Computed values

[DFT (PBEsol)] WMoTe4, 2D sheet: electron affinity = 3.67 eV
[HSE06@PBE] SnGe2SeTe2 (P3m1, #156), +5.4% shear strain between [0001] and [1-100]: calculated smallest direct gap = 0.426 eV
[DFT (r2SCAN)] InScAsCl (R3m, #160): electron effective mass = 1.13 m_e
[PET-OMat-S (machine-learned potential)] InAlN2 (Pna2_1, #33): volume = 13.1 Å³/atom
[rev-vdW-DF2] Sn3Si5 (Cm, #8): density of states within about 0.2 eV of the Fermi level = 0.141 states/eV per atom
[DFT (PBEsol)] rutile VO2 (P4_2/mnm, #136), +1.5% biaxial strain in the (110) plane: magnetic moment = 0.33 μB/atom
[HSE06@PBE] MgZnO2 (P-4m2), at 8 GPa: calculated smallest direct gap = 3.963 eV [experiment: MgZnO2 (alloy, P63mc): band gap = 4.5 eV (film)]
[DFT-LDA] Ni2AlSe2 (I4/mmm, #139) (remark: doubtful: it relaxed to a cell whose proportions differ from the given one's by over 8%): density of states within about 0.2 eV of the Fermi level = 1.053 states/eV per atom
[GLLB-SC] antifluorite Mg2Ge: electron effective mass = 0.25 m_e [experiment: electron mass = 0.18 m_e]
[DFT (PBEsol)] hexagonal close-packed Ni, +3% biaxial strain in the (0001) plane, other dimensions held: density of states within about 0.2 eV of the Fermi level = 2.152 states/eV per atom, spin polarisation near the Fermi level = -83.62 %, largest spin moment on one atom = 0.658 μB, energy relative to the unstrained cell = 27.76 meV/atom, mean in-plane stress, positive in tension = 13.27 GPa [experiment: unstrained Ni (Fm-3m): ordered moment = 0.62 μB (for Ni, neutron scattering)]
[DFT (PBEsol)] LaLuAl2O6 (P4/mmm, #123) (remark: doubtful): hole mass (harmonic mean over directions) = 0.844 m_e
[DFT-LDA] Sn2Ge2SeS2Te (Pm, #6), -1.6% uniaxial strain along [001] (remark: doubtful: the k-points may have missed a band edge, or a crossing of bands): hole mass (harmonic mean over directions) = 0.512 m_e
[DFT-LDA] MgZnSn2O6 (R3): volume = 11.1 Å³/atom
[MACE-MPA-0 (machine-learned potential)] Al3Cu2 (P-3m1, #164): volume = 14.8 Å³/atom
[DFT (PBE)] ScPb2TaO6 (Pmm2, #25): calculated band gap = 2.54 eV
[DFT-LDA] fluorite-type CoSi2: lattice constant a = 5.286 Å, density = 5.177 g/cm³, mean distance to the nearest neighbour = 2.289 Å [experiment: a = 5.376 Å (fluorite type), density = 4.9 g/cm³ (300 K)]